- PtCoOSe (space group R3m, No. 160), +1.5% [1-100] uniaxial strain: PW91 (remark: doubtful) density of states within about 0.2 eV of the Fermi energy 0.490 states/eV per atom
- ZrNbNO3 (space group P2_1, No. 4): DFT-PBEsol lowest q = 0 optical phonon frequency ν_opt (minus sign if imaginary) 132.8 1/cm, average high-frequency dielectric constant 7.389, direction-averaged n(0) 2.718
- zirconium ditelluride, freestanding sheet: DFT-PBEsol E_vac − EF 4.92 eV
- Fe2NiO3 (space group C2/m, No. 12): PBE+U magnetic moment 0.00 Bohr magnetons per atom
- sodium lanthanum titanate (space group P4/mmm, No. 123): DFT-PBEsol calculated direct band gap 2.131 eV
- ZrVN2 (space group P4/mmm, No. 123): DFT-PBEsol magnetic moment 0.21 Bohr magnetons per atom
- TaRuIrCo (space group Pmmm, No. 47), biaxial ε∥ = -1%, (100) plane: DFT-r2SCAN density of states within about 0.2 eV of the Fermi energy 0.738 states/eV per atom, mean Fermi velocity ⟨vF⟩ 4.300 10⁵ m/s, strain energy 3.555 meV per atom, half-trace of the in-plane stress tensor (compression negative) -4.209 GPa
- CaCd2P2 (space group P-3m1), at 6 GPa: DFT-PBEsol (remark: doubtful) ε(0) 18.9
- NaCaAsO4 (space group Pnma), +4.5% biaxial strain in the (001) plane: PET-OMat-S (machine-learned potential) average volume per atom 15.7 A^3/atom [experimental value: unstrained NaCaAsO4 (Pnma): volume = 14.32 Å³/atom (173 K, diffraction)]
- BaSrNiSbO6 (space group F-43m, No. 216), lattice parameters set to BaSrNiBiO6 values: DFT-r2SCAN (remark: doubtful) density of states within about 0.2 eV of the Fermi energy 0.161 states/eV per atom
- FeSb (space group Cmcm), -0.8% biaxial strain in the (001) plane: SevenNet-l3i5 (machine-learned potential) average volume per atom 17.3 A^3/atom
- cubic HfO2 (space group Fm-3m), at 6 GPa: MS2 directional harmonic mean hole mass ⟨1/mh*⟩⁻¹ 0.697 m0